Nb2CoLaO7Cl (P4/mmm, #123); HSE06; largest spin moment on one atom: 2.717 μB; vs observed: ordered moment = 3.5 μB (for Co, neutron powder diffraction)
BaMn2NP (Cmcm), at 7.5 GPa; mBEEF (remark: not the ground state; doubtful: the result may owe much to the strain of another method's geometry); largest spin moment on one atom: 2.235 μB
NiLaO6Br (P312, #149), spins 120° spiral; revPBE0; largest spin moment on one atom: 1.687 μB
TaNiBa4O8 (Cmmm, #65); PBEsol; largest spin moment on one atom: 0.808 μB
KGeVCl6 (C2, #5), spins up-down-up-down; r2SCAN; largest spin moment on one atom: 2.033 μB; energy relative to the parallel start: 83.46 meV per V atom
Pb2Cu2Cr2TeS5 (Pm); SCAN+rVV10; largest spin moment on one atom: 3.056 μB
MnCaBaO4 (I4mm, #107); r2SCAN; largest spin moment on one atom: 2.559 μB
Rb2ReF6 (P-3m1), on the lattice of K2ReF6; AM05; largest spin moment on one atom: 2.281 μB
FeIn2BiO6 (R3, #146); PBEsol+SOC (remark: not the ground state); largest spin moment on one atom: 3.933 μB; largest orbital moment on one atom, in size: 0.025 μB
Sr2MnGe2OS6 (P-421m), spins alternating (100) planes; EV93; largest spin moment on one atom: 4.276 μB
Ag2NiPd9 (P4/mmm, #123); TM (remark: doubtful: the k-mesh, or the interpolation on it, may be too coarse); largest spin moment on one atom: 0.944 μB
Hf2VSe4Te2 (C2/m); HSE06+D3(BJ); largest spin moment on one atom: 1.833 μB
BaCu3O4 (Cmmm); PBEsol+SOC (remark: doubtful); largest spin moment on one atom: 0.221 μB
MnGe4S5 (I4, #79), spins ferromagnetic; PBEsol; largest spin moment on one atom: 4.224 μB
IrCs4S4 (C2/m, #12), +1.5% uniaxial strain along [100]; HSE06 (remark: not the ground state); largest spin moment on one atom: 1.470 μB; energy relative to the unstrained cell: 0.396 meV/atom; uniaxial stress, positive in tension: 0.234 GPa
V2WS2Se4 (P3m1, #156); r2SCAN+rVV10; largest spin moment on one atom: 1.085 μB
IrBa3O6 (C2/m, #12), +2.4% biaxial strain in the (010) plane; PBEsol0; largest spin moment on one atom: 1.710 μB
Ni3Ta (Pm-3m, #221), on the lattice of TaRh3; PBEsol; largest spin moment on one atom: 0.169 μB
GdOF (Cmme, #67); r2SCAN; largest spin moment on one atom: 6.752 μB
UWB4 (Cmmm); AM05+SOC; largest spin moment on one atom: 0.325 μB; largest orbital moment on one atom, in size: 0.439 μB
BiFe2CaO6 (R3, #146), spins alternating (0001) planes; HSE06; largest spin moment on one atom: 4.098 μB
CrSeBr (C2/m, #12), spins up-up-down; PBEsol; largest spin moment on one atom: 3.170 μB; energy relative to the parallel start: 88.93 meV per Cr atom
CrRbS2O8 (P-3, #147); OFR2; largest spin moment on one atom: 2.786 μB
MnPdP (Pmmn), spins up-down-up-down; r2SCAN; largest spin moment on one atom: 2.134 μB